DFT results

AlNi5 in C2/m
functional: MACE-MPA-0 (machine-learned potential)
E_form: -0.25 eV atom⁻¹

GeC3 in P-4m2
functional: GFN1-xTB (tight binding)
maximum zone-centre phonon frequency ω_max of the modelled cell: 1013 cm⁻¹

Si3Ge in Cc
functional: DFT (PBE)
minimum pair distance r_min (H atoms omitted): 2.339 Å

ZrTi3Si8 in C222, neutral titanium monovacancy (VTi) (10-fold site), 36-atom host supercell, chemical potentials taken from the elemental phases
functional: DFT (PBEsol)
defect formation energy: 4.13 eV

Sn3SiS4Se4 in P1
functional: PBEsol+D3
CBM effective mass: 0.30 mₑ

Ga2Al3NP4 (010) surface in Cm, thickness t = 7.4 Å
functional: SevenNet-0 (machine-learned potential)
surface energy per unit area: 0.67 J/m^2

SrIn2SbP (11-20) surface in P63mc, thickness t = 6.6 Å
functional: DFT (PBE)
average distance from each atom to its closest neighbor: 2.742 Å
z_max − z_min of the slab's atomic positions: 5.018 Å
min. internuclear distance: 2.508 Å

CdZn2O3 in R3
functional: mBJ
CBM effective mass: 0.30 mₑ

In3GaAs4 in R3m, tellurium substitutional on arsenic (TeAs) (site 4 of 4), substitution level 1/16
functional: DFT (r2SCAN)
calculated occupied-unoccupied gap: 0.000 eV

PdNi3Ge2Si2 in Pm, neutral Pd vacancy, 32-atom cell, from the pure elements
functional: DFT (PBEsol)
defect formation energy: 2.01 eV

K4MnZnTe4 in I222
functional: hybrid DFT (HSE06)
maximum local spin moment: 4.430 μ_B

ferroelectric lithium metaniobate (11-20) surface in R3c, thickness t = 10.4 Å
functional: DFT (PBE)
E_vac − E_CBM: 3.53 eV
measured: LiNbO3 (R3c): electron affinity = 1.5 eV

titanium (Ti), (0001) thin film, ~12 Å thick
functional: PBEsol+SOC
density of electronic states g(E) within roughly 0.2 eV on either side of the Fermi level: 1.440 states/eV per atom

BaMn2P2 in I4/mmm, carbon substitutional on phosphorus (CP), substitution level 1/10
functional: revPBE
remark: doubtful: it includes the strain energy of another functional's geometry
substitutional energy: 1.89 eV

Sn2Ge2C in Cm
functional: DFT (r2SCAN)
remark: doubtful
density of electronic states g(E) within roughly 0.4 eV on either side of the Fermi level: 0.114 states/eV per atom

NbSiC2 in P63mc
functional: DFT-LDA
E_form: 0.13 eV atom⁻¹

anatase hafnium(IV) oxide (001) surface, thickness t = 7.8 Å
functional: HSE06@PBE
calculated Eg (direct): 5.687 eV
measured: bulk HfO2 (phase not stated): smallest direct gap = 5.9 eV

Ti2NbTa2C5 in R3m, W substituting for Ti (site 1 of 2), 25% W
functional: DFT (r2SCAN)
density of electronic states g(E) within roughly 0.4 eV on either side of the Fermi level: 0.316 states/eV per atom

YAl2Ge2 in P-3m1
functional: DFT (r2SCAN)
a: 4.223 Å
lattice parameter c: 6.666 Å
measured: a = 4.205, c = 6.699 Å (diffraction)

FeB-type TiSi in Pnma, (001) surface, 7.5 Å film
functional: DFT (PBEsol)
density of electronic states g(E) within roughly 0.2 eV on either side of the Fermi level: 1.080 states/eV per atom

BiSbSe2Te, phosphorus substitutional on tellurium (PTe) in a sheet, substitution level 1/7
functional: DFT-LDA
vacuum work function: 5.67 eV

Ta2NbVN4 in Amm2
functional: SevenNet-0 (machine-learned potential)
E_form: -0.97 eV atom⁻¹

NbMoSe4 in P-6m2, bismuth substitutional on molybdenum (BiMo), substitution level 1/4
functional: rev-vdW-DF2
density of electronic states g(E) within roughly 0.4 eV on either side of the Fermi level: 0.652 states/eV per atom

Na2Zn2O3 in P21/c, neutral oxygen monovacancy (VO) (3-fold site), 28-atom supercell
functional: HSE06@PBE
calculated largest eigenvalue gap in the neighborhood of the Fermi level: 2.640 eV
calculated occupied-unoccupied gap: 2.640 eV

C3GeSi6 in Cm
functional: DFT (PBEsol)
a: 5.701 Å
lattice parameter b: 3.290 Å
lattice parameter c: 14.76 Å

monteponite (cadmium monoxide), (001) face, thickness t = 9.4 Å
functional: DFT (r2SCAN)
surface energy per unit area: 0.77 J/m^2
measured: CdO (Fm-3m): mean surface energy = 0.5 J/m² (rough surface enthalpy from heat of dissolution of powder, heat of solution calorimetry)

HfTiSi4 in F222
functional: DFT (PBE)
density of electronic states g(E) within roughly 0.4 eV on either side of the Fermi level: 0.333 states/eV per atom

chalcostibite copper antimony disulphide
functional: PET-OMat-S (machine-learned potential)
cell volume per atom: 21.2 Å^3/atom
measured: volume = 20.70 Å³/atom (diffraction)

Ag3In4Sb in Pm
functional: DFT (PBEsol)
a: 5.647 Å
lattice parameter b: 4.449 Å
lattice parameter c: 7.303 Å
lattice parameter β (conventional cell): 91.81 deg

ZrTiBr3Cl3 in P31m, neutral native titanium interstitial (Ti_i), 24-atom host supercell, chemical potentials taken from the elemental phases
functional: PBE+D3(BJ)
defect formation energy: 1.03 eV

Hf3ZrN4 in Pm-3m, carbon substitutional on nitrogen (CN) (next to 6 Hf), doped with 25% carbon
functional: optB88-vdW
remark: doubtful
density of electronic states g(E) within roughly 0.4 eV on either side of the Fermi level: 0.273 states/eV per atom

AuAg3, (0001) film, about 9 Å thick, with Pt for the outermost Ag
functional: DFT (PBEsol)
vacuum work function: 5.61 eV